Computed values

Q: What does LDA give for γ-Mg2SiO4 (remark: doubtful: it includes the strain energy of another functional's geometry)?
A: The E_form is -3.1 eV/atom.
In the lab, it shows a formation enthalpy of -2130 kJ/mol (298.15 K).

Q: What does GGA-PBEsol give for BeLi2SnS4 (space group I-4)?
A: The wavenumber of the lowest-lying optical phonon at the Brillouin zone centre (negative if imaginary) is 116.4 cm⁻¹, the average high-frequency dielectric constant is 5.297, the orientationally averaged refractive index in the long-wavelength limit is 2.302 and the birefringence (n_e − n_o) is 0.095.

Q: What does SevenNet-0 (machine-learned potential) give for Ti2CoIr3 (space group No. 166)?
A: The wavenumber of the lowest-lying optical phonon at the Brillouin zone centre (negative if imaginary) is -42.84 cm⁻¹.

Q: What does r2SCAN+SOC give for TaAu5 (space group No. 123)?
A: The atomic volume is 17 Å³ per atom.

Task: estimate the AM05 result for AlPS4 (space group I-4) (-2% biaxial strain in the (001) plane).
Answer: computed E_g^dir 2.628 eV

Task: estimate the PBEsol+D3 result for CaCuAs (space group No. 194).
Answer: DOS within ~0.2 eV of E_F 0.129 states/eV per atom

Task: estimate the HSEsol result for Ga4TeSeS2 (space group No. 8) (+2% biaxial (100) strain at constant perpendicular cell length).
Answer: computed E_g 1.3 eV

Task: estimate the WC result for IrPtCuAl (space group F-43m).
Answer: atomic volume 13 Å³ per atom